{"compound": "BSb", "space_group": "F-43m", "method": "DFT (PBEsol)", "mean atomic volume [Å3/atom]": 18}
{"compound": "Cs2BaPbCl6", "space_group": "P4/mmm", "method": "DFT (PBE)", "theoretical density [g cm⁻³]": 3.334, "average distance from each atom to its closest neighbor [Å]": 3.136, "length of lattice vector a [Å]": 5.899, "c [Å]": 11.78, "average distance from the Cl site to its 2 nearest neighbors [Å]": 2.948}
{"compound": "SnSi5C6", "space_group": "Pm", "method": "GFN1-xTB (tight binding)", "hole eff. mass (directional harmonic avg.) [m_0]": 0.894, "isotropic shear modulus μ (Hill approximation) [GPa]": 124.2, "Hill Young's modulus E_H [GPa]": 307.8}
{"compound": "Mg2ZnO3", "space_group": "Immm", "system": "+3% biaxial strain in the (001) plane", "method": "DFT (PBEsol)", "elastic strain energy [meV atom⁻¹]": 17.58, "mean in-plane stress σ_∥ (positive = tensile) [GPa]": 9.815}
{"compound": "ZrGeSi2O8", "space_group": "Pm", "method": "DFT (PBEsol)", "CBM effective mass [m_0]": 0.67}
{"compound": "C3Si", "space_group": "P3m1", "method": "DFT-LDA", "theoretical band gap [eV]": 1.1}
{"compound": "NbWAl10", "space_group": "P312", "method": "MACE-MPA-0 (machine-learned potential)", "isotropic shear modulus μ (Hill approximation) [GPa]": 79.34, "Hill Young's modulus E_H [GPa]": 200.8, "C11 [GPa]": 237.9, "C12 [GPa]": 92.30, "C13 [GPa]": 85.61, "C33 [GPa]": 286.5}
{"compound": "PtPd", "space_group": "Fd-3m", "method": "PET-MAD-S 1.6 (machine-learned potential)", "energy relative to the ordered R-3m structure [meV atom⁻¹]": -0.198}
{"compound": "TiPtS2Se2", "space_group": "P-3m1", "method": "GFN1-xTB (tight binding)", "remark": "doubtful: it relaxed to a cell whose proportions differ from the given one's by over 8%; without LO-TO splitting", "highest Γ-point phonon frequency [cm⁻¹]": 279}
{"compound": "ordered Hg0.25Zn0.75Te", "space_group": "Amm2", "method": "DFT-LDA", "mean atomic volume [Å3/atom]": 29}
{"compound": "MgSiAs2", "space_group": "Pna21", "method": "r2SCAN meta-GGA", "remark": "doubtful: it includes the strain energy of another functional's geometry", "formation energy from the elements [eV/atom]": -0.4}
{"compound": "Al3PAsSb", "space_group": "Cm", "method": "HSEsol", "theoretical direct band gap [eV]": 1.514}
{"compound": "ScCdInO4", "space_group": "R3m", "method": "DFT (PBEsol)", "formation energy from the elements [eV/atom]": -2.1}
{"compound": "ordered LiTa0.5Nb0.5O3", "space_group": "P4/m", "system": "at 6 GPa", "method": "HSE06@PBE", "theoretical band gap [eV]": 4.0}
{"compound": "Ga3PAs2", "space_group": "Cm", "system": "Cm order", "method": "HSE06@PBE", "theoretical band gap [eV]": 1.6}
{"compound": "CaLi2", "space_group": "Imma", "method": "WC", "electronic density of states near the Fermi level (within about 0.2 eV) [states/eV per atom]": 0.668}
{"compound": "MnNi2Si", "space_group": "Fm-3m", "method": "r2SCAN meta-GGA", "mean atomic volume [Å3/atom]": 11}
{"compound": "Si3C", "space_group": "P-4m2", "method": "DFT (PBE)", "mean atomic volume [Å3/atom]": 15}
{"compound": "Nb2Se5", "space_group": "I4/mmm", "system": "at 2 GPa", "method": "RPBE", "mean atomic volume [Å3/atom]": 40}
{"compound": "ordered Sn0.5Ge0.5Se", "system": "ultrathin sheet, -1% uniaxial strain along a shortest lattice vector", "method": "DFT (PBE)", "elastic strain energy [meV atom⁻¹]": 0.325, "σ_2D (uniaxial, tensile positive) [N/m]": -0.230}
{"compound": "ordered In0.5Ga0.25Al0.25N", "space_group": "P3m1", "system": "P3m1 order with 30% unlike pairs", "method": "DFT-LDA", "remark": "doubtful: it includes the strain energy of another functional's geometry", "formation energy from the elements [eV/atom]": -0.8}
{"compound": "SnCoO2", "space_group": "Pmmm", "method": "DFT (PBE)", "remark": "doubtful", "electronic density of states near the Fermi level (within about 0.4 eV) [states/eV per atom]": 0.662}
{"compound": "cubic WO3", "system": "+1.5% biaxial strain in the (110) plane, other dimensions held", "method": "DFT (PBE)", "lowest optical phonon frequency at Γ (imaginary shown as negative) [cm⁻¹]": -337.2}
{"compound": "HfZr2S6", "space_group": "P-3m1", "system": "+2.25% shear strain between [1-100] and [11-20]", "method": "HSE06@PBE", "theoretical band gap [eV]": 1.8}
{"compound": "Al3In2N5", "space_group": "R-3m", "system": "on the lattice of Sc3In2N5", "method": "HSEsol", "theoretical band gap [eV]": 1.6}
{"compound": "Ga3AlP4", "space_group": "Cm", "system": "+2% biaxial strain in the (010) plane, other dimensions held", "method": "DFT (PBEsol)", "remark": "doubtful", "CBM effective mass [m_0]": 0.35}
{"compound": "WS2", "space_group": "P63/mmc", "system": "+1.5% uniaxial strain along [1-100]", "method": "DFT (PBE)", "hole eff. mass (directional harmonic avg.) [m_0]": 0.600, "experiment": "WS2 (single-layer 2H, P63/mmc): hole mass = 0.45 m_e (monolayer, doped, 85 K, ARPES)"}
{"compound": "Ta2NbN3", "space_group": "P63/mmc", "method": "PET-OMat-S (machine-learned potential)", "compression modulus [GPa]": 317}
{"compound": "HfZr2NbO8", "space_group": "Pmm2", "system": "+1.2% biaxial strain in the (001) plane", "method": "DFT (PBE)", "elastic strain energy [meV atom⁻¹]": 5.181, "mean in-plane stress σ_∥ (positive = tensile) [GPa]": 6.358}
{"compound": "ordered Hf0.5Ti0.5Si2", "space_group": "F222", "system": "+2% uniaxial strain along [001], other dimensions held", "method": "MACE-MPA-0 (machine-learned potential)", "elastic strain energy [meV atom⁻¹]": 6.389, "uniaxial stress (tension positive) [GPa]": 6.548}
{"compound": "HfNbTi2Si4", "space_group": "Pmm2", "system": "at 6 GPa", "method": "DFT (PBE)", "length of lattice vector a [Å]": 3.624, "b [Å]": 7.549, "c [Å]": 4.408, "theoretical density [g cm⁻³]": 6.601, "average distance from each atom to its closest neighbor [Å]": 2.605, "shortest Ti–neighbor distance in the first coordination shell [Å]": 2.595}
{"compound": "BaCaYNbO6", "space_group": "F-43m", "method": "PBE0@PBE", "theoretical band gap [eV]": 5.5}